Li₃CeBi₂ (P-3m1, #164), biaxially strained by +0.75% in the (10-10) plane | r²SCAN | net moment: 0.2 μB per atom
Ga₂S₂Se (I4₁md, #109) | GGA-PBEsol | bulk modulus: 29 GPa
Pt₂Cu₅Ni (I4/mmm, #139) | DFT-LDA (remark: doubtful: the average over energy may be far from the value at the Fermi level itself, and can even change the other way) | density of states within about 0.2 eV of the Fermi level: 0.753 states/eV per atom
NiAs-type IrSn (P63/mmc), at 6 GPa | optB86b-vdW | volume: 19 Å³ per atom [measured: IrSn (P63/mmc) at ambient pressure: volume 19.05 Å³/atom (diffraction)]
ScVO₄ (Cmcm, #63) | DFT-LDA (remark: doubtful: it includes the strain energy of another functional's geometry) | energy of formation: -3.2 eV per atom
TaNbAs₂ (Pc, #7) | PBEsol+DMFT | largest lasting moment of a d shell in the paramagnet: 0.078 μB | largest instantaneous moment of a d shell: 1.728 μB | mass enhancement of the quasiparticles: 1.048
SrMgAu₂Ge₂ (P-3m1, #164) | HSE | density of states within about 0.2 eV of the Fermi level: 0.317 states/eV per atom
MoWTi₂Si₄ (Pmm2, #25) | HSE | calculated band gap: 0.0 eV
WPt₂Cu (P4/mmm, #123), biaxially strained by +1.5% in the (100) plane | PET-OMAD-S (machine-learned potential) (remark: without LO-TO splitting) | top optical phonon: 196 cm⁻¹
CdI2-type VI₂ (P-3m1, #164), -1.5% [1-100] uniaxial strain | r2SCAN+rVV10 | calculated band gap: 1.9 eV
CaMg₅Ge₂O₂ (Imm2, #44) | TPSS | density of states within about 0.4 eV of the Fermi level: 0.094 states/eV per atom
SnHf₂SiO₈ (C2/m, #12) | B3LYP | calculated band gap: 3.9 eV
SnSe₂ (I4/mmm, #139) | r2SCAN+rVV10 (remark: without LO-TO splitting) | top optical phonon: 146 cm⁻¹
Sr₂Pt₂Sn (Immm, #71) | PET-OMat-S (machine-learned potential) (remark: without LO-TO splitting) | top optical phonon: 158 cm⁻¹
In3AlSe6 (R3), +1.5% biaxial strain in the (0001) plane | r2SCAN+SOC (remark: doubtful: the gap is so narrow that the bands may be crossed or inverted) | calculated band gap: 0.1 eV
Cu₃Ni (Pmm2, #25) | HSE (remark: doubtful: it includes the strain energy of another functional's geometry) | energy of formation: 0.1 eV per atom